First-principles data

Measurements on unstrained CeCo3B2 (P6/mmm) find a volume of 11.23 Å³/atom (diffraction).
Q: What does PET-OMat-S (machine-learned potential) give for CeCo3B2 (space group P6/mmm) (+1% biaxial strain in the (0001) plane)?
A: The cell volume per atom is 11.2 Å³ per atom.